DFT results

* hexagonal MgZnO2 [P-6m2]: DFT-HSE06 calculated least direct gap 3.81 eV, density 4.52 g/cm³, energy above competing phases 56 meV/atom [lab value: MgZnO2 (alloy, P63mc): band gap 4.5 eV (film)]
* cubic Mn3GeS4 [Pm-3m]: r2SCAN+rVV10 volume 18 Å³ per atom
* BaMgHg [P4/nmm]: r2SCAN, from the optical spectrum plasma energy of the free electrons 4.07 eV
* ThSi2 [P6/mmm]: PBEsol, quasi-harmonic to first order mean linear thermal expansion at 300 K by PBEsol 10.6 10⁻⁶/K, mean linear thermal expansion from 300 to 1000 K by PBEsol 11.5 10⁻⁶/K, mean Grüneisen parameter at 300 K by PBEsol 1.93
* monoclinic TbInTa2O8 [P2]: DFT-PBEsol density 8.54 g/cm³
* Ca2Si [Fm-3m]: HSE06, of the electrons alone, at long wavelengths birefringence 0.000, refractive index 3.040 [lab value: Ca2Si (Pnma): refractive index 3.53 (film, transmission and reflection spectra)]
* SrAgGe [P63/mmc]: r2SCAN+rVV10 volume 25 Å³ per atom
* CaLa4Ti4O15 [P-3c1]: DFT-r2SCAN volume 12 Å³ per atom